Simulation summary

mBEEF gives a neutral vacancy on the Ti sublattice (V_Ti) in hexagonal TiSiO4 (P63mc) (36 atoms/cell) a total magnetic moment per cell of 3.999 μ_B and a maximum spin magnetic moment on a single atom of 0.748 μ_B.
HSE06 gives a neutral Ge vacancy in V6GeSb (Pm-3) (32-atom cell, from the pure elements) (remark: doubtful: it includes the strain energy of another functional's geometry) a formation energy of 6.0 eV.
r2SCAN gives a neutral vacancy on the W sublattice (V_W) (11-fold site) in orthorhombic W3B (Cmcm) (24 atoms/cell) an avg. 1NN radial relaxation around the defect (+ outward, − inward) of -0.054 Å and a max. displacement of host atoms of 0.111 Å.
HSE06 predicts that rhombohedral CaHgI2(11-20) (R-3m) (slab thickness = 11.0 Å) has a calculated energy gap of 3.9 eV.
PBEsol gives orthorhombic YAu3 (Pmmn) a DOS within ~0.4 eV of EF of 0.354 states/eV per atom, an isotropic shear modulus μ (Hill approximation) of 34.38 GPa, a Young's modulus (Voigt–Reuss–Hill average) of 94.44 GPa, a ν (Hill average) of 0.373, a longitudinal sound speed in the polycrystalline material of 3.397 km/s and a S-wave velocity of the polycrystalline material of 1.527 km/s.
PBEsol gives Sr on the La site (Sr_La) in tetragonal LaGe2NbO8 (I-4) (1 of 4 replaced) a calculated width of the largest electronic gap close to EF of 2.677 eV and a calculated energy of the lowest unoccupied state relative to the highest occupied state of 0.000 eV.
r2SCAN predicts that rhombohedral In4AlN3P2(11-20) (R3m) (slab thickness = 7.3 Å) has an electron affinity of 4.4 eV.
r2SCAN+D3(BJ)-ATM gives rhombohedral BaPdAg2Ga4(10-10) (R-3m) (slab thickness = 5.1 Å) a WF of 3.7 eV.
HSE06 predicts that the (001) surface of K2Na2ThO4 (C2/m) (7.1 Å film) has a calculated minimum direct band gap of 2.571 eV.
r2SCAN+rVV10 gives Zn on the Si site (Zn_Si) in β-cristobalite SiO2 (I-42d) (1 of 8 replaced) a total magnetic moment per cell of 2 μ_B and a maximum spin magnetic moment on a single atom of 0.351 μ_B.
r2SCAN predicts that monoclinic Ta3Nb2Se4 (Cm) has an average bond length from Nb to its 7 closest atoms of 2.798 Å and an average bond length from Ta to its 7 closest atoms of 2.720 Å.
Experiment gives TmAg2In (Fm-3m) a volume of 20.24 Å³/atom (diffraction). r2SCAN predicts that L21 TmAg2In has a volume per atom of 21 Å³ per atom.
r2SCAN gives Co on the Ni site (Co_Ni) in tetragonal Zr2NiAl8 (P4/mmm) (1 of 4 replaced) a length of lattice vector a of 4.102 Å, a length of lattice vector c of 10.73 Å, a mean dopant-site bond length (CN = 8) of 2.412 Å and a change in average atomic volume of -0.137 %.
SCAN+rVV10 gives monoclinic Sc6Se2S3(010) (C2/m) (slab thickness = 16.4 Å) (remark: doubtful: it includes the strain energy of another functional's geometry) an E_surf of 1.2 J/m².
PBEsol gives a neutral vacancy on the N sublattice (V_N) (site 7 of 7) in monoclinic YSc5InN7 (Cm) (28-atom cell, chemical potentials of the pure elements) a formation energy of 3.7 eV.
TM gives Pb on the Zn site (Pb_Zn) in stannite-type Cu2ZnSnS4 (1 of 4 replaced) (remark: doubtful: it includes the strain energy of another functional's geometry) an energy of substitution of 1.6 eV.